Simulation summary

Q: What does hybrid DFT (HSE06) give for Ba2GaO3Br in P4/nmm, no. 129 (at a pressure of 6 GPa)?
A: The volume is 17.2 Å³/atom.

Task: estimate the DFT (PBEsol) result for CaLaPTe in R3m, no. 160.
Answer: volume 28.9 Å³/atom

Task: estimate the DFT (PBEsol) result for SmCoSi in P4/nmm, no. 129 (at a pressure of 3 GPa).
Answer: volume 17.0 Å³/atom

Q: What does PET-OMat-S (machine-learned potential) give for La2PdNiSn2 in P-6m2, no. 187 (remark: doubtful: it relaxed to a cell whose proportions differ from the given one's by over 8%)?
A: The volume is 25.0 Å³/atom.

Q: What does PET-MAD-S 1.6 (machine-learned potential) give for AgNaZnSiTe4 in I-4, no. 82?
A: The volume is 31.4 Å³/atom.

Measurements on unstrained CsPbI3 (Pnma) find a volume of 47.46 Å³/atom (295 K, diffraction).
Q: What does DFT (r2SCAN) give for CsPbI3 in Cmcm (-0.8% biaxial strain in the (001) plane)?
A: The volume is 46.5 Å³/atom.

Task: estimate the LAK result for CsBaH3 in Pm-3m, no. 221.
Answer: volume 28.0 Å³/atom

Task: estimate the DFT (PBEsol) result for Sn4SiCGe4 in P1, no. 1 ((001) biaxial strain, ε = -1%).
Answer: volume 23.4 Å³/atom

Q: What does DFT (LDA) give for CrMnPt6 in P4/mmm, no. 123?
A: The volume is 14.2 Å³/atom.

Q: What does hybrid DFT (HSE06) give for HfPd8 in I4/mmm (+2% uniaxial strain along [001])?
A: The volume is 15.4 Å³/atom.

Task: estimate the hybrid DFT (HSE06) result for AgAl3Bi2Se2 in P-4m2, no. 115 (at a pressure of 3 GPa).
Answer: volume 26.9 Å³/atom

Q: What does hybrid DFT (HSE06) give for La4PtO8 in Cmmm (at 1.5 GPa)?
A: The volume is 14.2 Å³/atom.